DFT results

## rhombohedral chromium diboride [R-3m], (10-10) biaxial strain, ε = -1.2%
DFT (r2SCAN) results
cell length a: 2.909 angstrom
cell parameter along the c axis: 18.88 angstrom
ρ: 5.347 g/cm3
avg. NN distance rNN: 1.842 angstrom
shortest Cr–neighbor distance in the first coordination shell: 2.068 angstrom
maximum distance from Cr to its first-shell neighbors: 2.208 angstrom
observed: unstrained CrB2 (AlB2 type, P6/mmm): density = 5.16 g/cm³ (X-ray)

## orthorhombic BaAu [Pnma], +1.5% uniaxial deformation along [010], cell otherwise fixed
DFT (PBEsol) results
density of states N(E) averaged over approximately EF ± 0.2 eV: 0.627 states/eV per atom
strain energy per atom: 1.034 meV per atom
σ (uniaxial, tension positive): 0.805 GPa

## rhombohedral Ag2SnCl6 [R-3]
PET-MAD-S 1.6+D3(BJ) (machine-learned potential) results
single-crystal elastic constant C44: 7.81 GPa
isotropic Poisson ratio (VRH): 0.297
longitudinal wave velocity of the polycrystalline aggregate: 2.793 km/s
transverse acoustic velocity vT in polycrystalline form: 1.502 km/s
Debye temperature ΘD from the average sound velocity: 172.4 K

## trigonal Na2SrSe2 [P-3m1]
DFT (r2SCAN) results
single-crystal elastic constant C13: 21.73 GPa
single-crystal elastic constant C33: 54.98 GPa
single-crystal elastic constant C44: 23.37 GPa
isotropic Poisson ratio (VRH): 0.248
longitudinal wave velocity of the polycrystalline aggregate: 4.215 km/s
transverse acoustic velocity vT in polycrystalline form: 2.440 km/s

## monoclinic W3MoO12 [Cm]
DFT-LDA results
volume per atom: 13.6 Å^3/atom

## triclinic C10H12O8 [P-1], at 6 GPa
DFT-LDA results
remark: doubtful
reciprocal of the direction-averaged inverse hole effective mass: 3.211 m_e

## monoclinic silicon(IV) oxide [P21/c], (001) biaxial strain, ε = -2%
DFT (PBEsol) results
volume per atom: 15.8 Å^3/atom
observed: unstrained SiO2 (P3121): volume = 12.62 Å³/atom (diffraction)

## tetragonal GdBi2O4Cl [P4/mmm], (001) biaxial strain, ε = -1%
DFT (PBEsol) results
computed energy band gap: 0.86 eV
observed: unstrained GdBi2O4Cl (P4/mmm): band gap = 2.34 eV (powder, diffuse reflectance)

## cubic Rb3RhH6 [Fm-3m], at 3 GPa
DFT (PBEsol) results
photon energy at which the absorption coefficient reaches 10 μm⁻¹: 4.050 eV
reflectance at 589 nm: 12.79 %
refractive index at 589 nm: 2.114
optical extinction coefficient at a wavelength of 589 nm: 0.000
refractive index at 193 nm: 1.390
optical extinction coefficient at a wavelength of 193 nm: 0.981

## Ba2CaF6 [I4/mmm]
hybrid DFT (HSE06) results
volume per atom: 17.3 Å^3/atom

## orthorhombic NdIr2Cd [Pmma]
DFT (PBEsol) results
volume per atom: 20.3 Å^3/atom

## monoclinic SbSe2 [C2/m], (001) biaxial strain, ε = -1%
HSE06+D3 results
remark: doubtful: the result may have an error that comes from the set-up or the analysis
maximum distance from Se to its first-shell neighbors: 2.859 angstrom